First-principles data

Crystal & Space group & Case & Method & Remark & Cell volume per atom [Å³/atom] & lab value \\
\hline
Nb3Ru4Cu & I4/mmm & -1.2% biaxial strain in the (001) plane & r²SCAN & - & 14.8 & - \\
tin dioxide & I-4, No. 82 & - & MACE-MPA-0+D3(BJ) (machine-learned potential) & - & 23.5 & SnO2 (P42/mnm): volume 11.91 Å³/atom (diffraction) \\
WSiC2 & P6_3mc, No. 186 & - & GGA-PBEsol & - & 11.5 & - \\
TaNi2B2 & I4/mmm & - & r²SCAN & - & 9.6 & - \\
lutetium tantalate & Cmcm, No. 63 & - & SevenNet-0 (machine-learned potential) & - & 16.0 & LuTaO4 (P2/c): volume 11.92 Å³/atom (diffraction) \\
ZrMn2O6 & P-31m, No. 162 & at 7.5 GPa & HSE & not the ground state & 10.0 & - \\
BaVBiO6 & P312, No. 149 & - & AM05 & - & 16.0 & - \\
beryllium telluride & P-3m1, No. 164 & - & LDA & - & 22.1 & - \\
YPtP2 & I-4m2, No. 119 & - & r²SCAN & - & 18.6 & - \\
ordered Cd0.2Hg0.8Se0.2Te0.8 & R3m, No. 160 & - & SOGGA11 & - & 37.5 & - \\
HfCo2Ga & Fm-3m & - & PET-OMat-S (machine-learned potential) & - & 13.6 & - \\
CdN6 & C2, No. 5 & at 15 GPa & r²SCAN & - & 10.5 & - \\
CaRhAl4Si2 & P4/mmm, No. 123 & - & LDA & - & 17.2 & - \\
ordered CdPbSe0.5Te1.5 & P3m1, No. 156 & - & PET-OMat-S (machine-learned potential) & - & 40.1 & - \\
CdI2-type hafnium diselenide & - & at 3 GPa & SCAN+rVV10 & - & 23.3 & - \\
Zn5Cu4 & I4/mmm, No. 139 & - & HSE & - & 13.2 & - \\
SbAsN2O2 & P1, No. 1 & - & LDA & - & 16.5 & - \\
Mg4Zn2S4TeSe & Cm, No. 8 & - & PET-OMat-S (machine-learned potential) & - & 24.3 & - \\
ZrTaSi & P4/nmm, No. 129 & - & TM & - & 17.9 & - \\
omega-tantalum & - & - & BLYP & - & 19.3 & Ta (P-421m): volume 18.41 Å³/atom (diffraction) \\
BaLa2S4 & Fd-3m & - & GGA-PBEsol & - & 32.5 & - \\
CsRbHBr & R3m, No. 160 & - & GGA-PBEsol & - & 35.9 & - \\
Ti4V & I4/m & - & r²SCAN & - & 16.5 & - \\
CdZn5Te6 & P-4m2, No. 115 & - & AM05 & - & 30.2 & - \\
HfTiCu & P4/nmm & - & r²SCAN+SOC & - & 16.8 & - \\
ordered GaP0.6Sb0.4 & R3m, No. 160 & - & GGA-PBEsol & - & 23.3 & - \\
Ga6As5N & P31m, No. 157 & - & GGA-PBEsol & - & 20.3 & - \\
Au2CdGeTe4 & I-4, No. 82 & - & SevenNet-l3i5 (machine-learned potential) & - & 32.8 & - \\
Fe4Pt5 & I4/mmm, No. 139 & - & MACE-MPA-0 (machine-learned potential) & - & 14.4 & - \\
Tl3H2F & Immm, No. 71 & at 1.5 GPa & HSE & - & 19.9 & - \\
antimony trisulfide & P2_1/m, No. 11 & - & LDA & - & 23.9 & Sb2S3 (Pnma): volume 24.36 Å³/atom (diffraction) \\
NiBiTe & Pmn2_1, No. 31 & - & r²SCAN+rVV10 & - & 23.0 & - \\